First-principles data

| Compound | Space group | System | experimental value | Method | Remark | Result |
|---|---|---|---|---|---|---|
| Ge6SSe3Te2 | P3m1 | +3% (0001) biaxial strain | - | GGA-PBEsol | doubtful: the gap is so narrow that the bands may be inverted | electron effective mass 0.17 m_0 |
| Mg2C3 | Pnnm | -1% biaxial strain in the (001) plane | Mg2C3 (Pnnm): a = 5.279 Å (powder X-ray diffraction, on the paper's own axes); unstrained Mg2C3 (Pnnm): density 2.21 g/cm³ (X-ray density) | HSE | - | a 5.213 Å; lattice parameter b 6.331 Å; c lattice constant 3.748 Å; D_calc 2.272 g/cc; average nearest-neighbour interatomic distance 1.661 Å; distance from magnesium to the closest atom in its first coordination shell 2.177 Å |
| CaCoO2 | P4/mmm | at 4 GPa | - | r²SCAN | doubtful | average DOS within approximately ±0.2 eV of the Fermi level 0.686 states/eV per atom; average vF 2.883 10⁵ m/s |
| Zr3Se | Cmcm | on the lattice of Ti3Se | - | HISS | - | average DOS within approximately ±0.2 eV of the Fermi level 0.357 states/eV per atom |
| W3Se2Te4 | P-6m2 | - | - | r2SCAN+rVV10 | - | calculated direct band gap 0.456 eV |
| Zn3STe2 | P3m1 | under uniaxial strain of +0.5% in the [1-100] direction | - | HSE | - | volume 25.9 Å³/atom |
| CsInZnSe2 | Cmme | - | - | MACE-MPA-0 (machine-learned potential) | without LO-TO splitting | highest Γ-point phonon frequency 198 1/cm |
| K2H2Te | C2/c | - | - | sX-LDA | doubtful | harmonic average of the effective mass of holes over crystal directions 4.654 m_0 |
| C4H6N6Se3 | C2/c | - | - | r2SCAN+D3(BJ) | - | volume 12.5 Å³/atom |
| Ag2PdO2 | Immm | - | - | GGA-PBEsol | - | lowest optical phonon frequency at Γ (imaginary shown as negative) 31.99 1/cm |
| NaCu3Se2 | R-3m | fixed NaCu3Te2 cell | - | GGA-PBEsol | - | calculated Eg 0.00 eV |
| SnGe8Si3 | P3m1 | - | - | r²SCAN | doubtful: it includes the strain energy of another functional's geometry | formation energy 0.07 eV/atom |
| Hf4TiSe5Te5 | P3m1 | under uniaxial strain of +1.5% in the [1-100] direction | - | r2SCAN-L | - | average DOS within approximately ±0.4 eV of the Fermi level 0.289 states/eV per atom |
| Ta5NbC3 | P31m | - | - | r2SCAN+D3(BJ)+SOC | - | volume 13.7 Å³/atom |
| CoAgSn6 | R-3 | - | - | SevenNet-0 (machine-learned potential) | without LO-TO splitting | highest Γ-point phonon frequency 202 1/cm |
| AuSb | P21/m | - | - | LDA (VWN) | - | calculated Eg 0.00 eV |
| SnGeSi7C3 | Cm | -4.5% (001) biaxial strain | - | GGA-PBEsol | - | volume 14.6 Å³/atom |
| Ba2SrScTi2O9 | P-3m1 | - | - | r²SCAN | - | formation energy -3.32 eV/atom |
| MgHg5S2Te4 | P3m1 | +2.4% (0001) biaxial strain, out-of-plane dimension fixed | - | TM | - | ΔE vs. the undeformed cell 10.49 meV atom⁻¹; avg. in-plane stress (+ = tension) 2.137 GPa |
| Ga3Se2S | P3m1 | pressure: 2 GPa | - | rev-vdW-DF2 | - | volume 22.4 Å³/atom |
| MgZnSSe | Pm | -0.8% (001) biaxial strain | - | GGA-PBEsol | - | largest Mg–ligand distance in the first coordination shell 2.545 Å; perpendicular strain ε⊥ along the (001) normal 0.692 % |
| CuAl3In2Se8 | P-4 | - | - | GGA-PBEsol | - | absorption index k at 193 nm 2.204 |
| CoIr2Pd3 | R32 | - | - | SevenNet-0 (machine-learned potential) | - | bulk elastic modulus 215 GPa |
| In2CuMnS4 | Fmm2 | - | - | DFT-LDA | - | average DOS within approximately ±0.4 eV of the Fermi level 0.354 states/eV per atom; spin polarisation in the vicinity of the Fermi level -69.76 %; maximum site-projected spin moment 3.776 μ_B |